Within r²SCAN+D3(BJ), CrB-type VB in Cmcm, no. 63 (+2.4% isotropic strain within the (100) plane) is found to have an average volume per atom of 9 Å^3/atom. Experimentally, unstrained VB (Cmcm) has a volume of 9.43 Å³/atom (diffraction).
LiTaS3 in R3c was studied in HSE06, where its calculated E$_g$ (direct) equals 1.656 eV.
RbCdYBr$_5$Cl in P1, no. 1 was studied in HSE06, where its calculated energy band gap equals 4.6 eV.
Within rigid-ion Morse (force field), Sr2GeO4 in P21/m is found to have an average volume per atom of 17 Å^3/atom.
GdCo2Si2 in I4/mmm was studied in PET-OMat-S (machine-learned potential), where its average volume per atom equals 15 Å^3/atom.
Within PBEsol, RuPSe in P2$_1$/c, no. 14 (remark: without LO-TO splitting) is found to have a highest-frequency Γ mode without LO–TO splitting of 392 cm⁻¹.
Within MACE-MPA-0 (machine-learned potential), YPdCu$_4$ in R3m, no. 160 is found to have a G$_H$ of 39.30 GPa, a modulus of elasticity (Hill average) of 103.6 GPa, a C11 of 161.1 GPa, a C12 of 82.03 GPa, a C13 of 65.94 GPa and a C33 of 121.1 GPa.
Sn$_3$Si$_2$ in Imm2, no. 44 (+1% strain applied along the [010] axis) was studied in rMS-RPBEl, where its calculated energy band gap equals 0.0 eV.
Within PBEsol, CsSnSbBr6 in P312 is found to have a bulk modulus K of 10 GPa.
Ta$_4$ZrNbC$_2$N$_4$ in Cm, no. 8 was studied in HISS, where its calculated energy band gap equals 0.0 eV.
Within PBEsol, Hf$_2$NbAl in P4/mmm, no. 123 is found to have a Debye temperature from elastic constants of 271.6 K.
Within PBEsol, Hf$_2$NbCN$_2$ in I4/mmm, no. 139 is found to have a basal-plane resistivity scaling figure of merit (ρ$_{0λ}$) of 6.839 10⁻¹⁶ Ω m², a ρλ product along [001] of 27.35 10⁻¹⁶ Ω m², a ν$_{VRH}$ of 0.240, a longitudinal sound velocity v$_l$ (polycrystalline) of 6.637 km/s, an aggregate shear-wave velocity V$_S$ of 3.882 km/s and a Debye temperature from elastic constants of 570.5 K.
Within PBEsol, Li$_2$PdSb in F$\bar{4}$3m, no. 216 is found to have a near-Fermi-level density of states (DOS, window half-width ≈ 0.2 eV) of 0.308 states/eV per atom, a mean carrier speed at the Fermi energy of 8.177 10⁵ m/s, a G$_H$ of 31.41 GPa, a modulus of elasticity (Hill average) of 82.82 GPa, a C11 of 91.70 GPa and a C12 of 68.12 GPa.
Au$_2$Al$_2$SSe$_3$ in C2, no. 5 was studied in PBEsol, where its average volume per atom equals 22 Å^3/atom.
Within vdW-DF3-opt1, rock-salt ZrN is found to have an average volume per atom of 12 Å^3/atom. When it is measured, the volume is 11.99 Å³/atom (diffraction).
Within SCAN+rVV10, YCoC$_2$ in Amm2, no. 38 (remark: doubtful: it includes the strain energy of another functional's geometry) is found to have a formation energy per atom of -0.4 eV per atom.